The (110) surface plane of tausonite (strontium titanium trioxide) was studied in r²SCAN+rVV10, where its electron affinity at the semilocal level equals 4.18 eV and its IE (semilocal DFT) equals 6.45 eV. Measurements on SrTiO3 (cubic perovskite, Pm-3m) find an ionisation energy of 7.5 eV ((001) face, photoelectron spectroscopy). Measurements on SrTiO3 (perovskite, Pm-3m) find an electron affinity of 4.1 eV. monoclinic Ca7Ag16BSe16 [Cm, #8] was studied in r²SCANh, where its D_calc equals 5.87 g cm⁻³ and its formation energy ΔEcp relative to the most competing phases equals 80 meV/atom. Within r²SCAN+rVV10, a (11-22)-oriented trigonal Na2CdS2 surface [P3m1, #156] is found to have a surface energy of 0.50 J/m^2. Bi2Ti4O11 [C2/m] (start: r²SCAN) was studied in G0W0 from r²SCAN, where its lowest direct QP gap from one-shot GW starting from r2SCAN equals 4.27 eV and its G₀W₀/r²SCAN gap difference Eg(direct) − Eg(fundamental) equals 0.43 eV. Within r²SCAN+rVV10, monoclinic strontium monoaluminate [C2, #5] is found to have a net magnetization of 0.00 μB per atom. Within DFT (r2SCAN), α-ThSi2-type lanthanum digermanide is found to have a minimum site-exchange energy of two unlike atoms of 4.87 eV. Rh2B [Pnma] was studied in DFT (r2SCAN), where its volume equals 11.5 Å³/atom. Within a fit to the RPA's screening (on r²SCAN's bands), columbite calcium metaniobate is found to have a screening parameter μ of 1.41 Å⁻¹. Within r²SCAN+rVV10, tetragonal Nb4CuSi [P4/mcc, #124] is found to have a modulus of rigidity of 96 GPa and a Young's modulus E of 248 GPa. a (01-12)-oriented rhombohedral CuAu31S16 surface [R-3m, #166] was studied in DFT (r2SCAN) (remark: perhaps lowered by a distortion), where its surface energy equals 0.63 J/m^2. orthorhombic Sc4O4S3 [Amm2, #38] was studied in hybrid DFT (HSE06), where its calculated smallest valence-to-conduction band separation at the same k-point equals 2.60 eV. A neutral Te-site vacancy in monoclinic SbAs3Te6 [P21/m, #11] was studied in r²SCAN+rVV10, where its change in net spin moment caused by a single vacancy equals 0.00 μB. a (131)-oriented orthorhombic Sc4BiS2 surface [Cmcm, #63] was studied in DFT (r2SCAN), where its surface energy equals 0.90 J/m^2. tetragonal MgCdSi2P4 [I-4, #82] was studied in hybrid DFT (HSE06), where its calculated smallest valence-to-conduction band separation at the same k-point equals 2.12 eV, its bandgap calculated with spin–orbit coupling (SOC) equals 2.11 eV, its D_calc equals 3.13 g cm⁻³ and its formation energy ΔEcp relative to the most competing phases equals -2 meV/atom. a (112)-oriented orthorhombic WCoB surface [Pnma, #62] was studied in DFT (r2SCAN) (remark: on (112), O next to W, H to Co and W), where its dissociation barrier of adsorbed H2O (r2SCAN) equals 0.57 eV and its r2SCAN TS energy for H2O dissociation relative to the gas-phase molecule and clean surface equals -0.421 eV. Within G0W0 from r²SCAN, monoclinic CdAsO2Cl [P21/m, #11] is found to have a one-shot GW band gap of 4.54 eV. Within hybrid DFT (HSE06), CdZn4Te4S [I-4] is found to have a calculated bandgap of 2.10 eV. Within OFR2, tetragonal Pd3Cu [I4/mmm, #139] is found to have a volume of 13.9 Å³/atom. monoclinic In2ZrSe3 [P21/m, #11] was studied in G0W0 from r²SCAN (with r²SCAN's spin-orbit coupling added), where its calculated G0W0+SOC direct band gap equals 0.66 eV and its calculated energy difference between the lowest direct and fundamental quasiparticle gaps (G₀W₀ including spin–orbit coupling) equals 0.10 eV. In32SiP31 [P-43m] was studied in r²SCAN+rVV10, where its formation enthalpy equals -0.32 eV/atom. Cs8Sm8TiGe7Se32 [P1] was studied in HSEsol (remark: 4f levels left out), where its calculated bandgap equals 2.57 eV. Within DFT (r2SCAN), a (310)-oriented filled skutterudite LaRu4As12 surface [Im-3, #204] is found to have a surface energy of 1.31 J/m^2. a (110)-oriented orthorhombic Cu3TaSe2S2 surface [Cmm2, #35] (atoms: as cut) was studied in DFT (r2SCAN), where its IE (semilocal DFT) equals 4.41 eV and its electron affinity at the semilocal level equals 2.49 eV. a (100)-oriented cubic Hf6Pd7Al16 surface [Fm-3m, #225] was studied in r²SCAN+rVV10, where its work function equals 4.47 eV.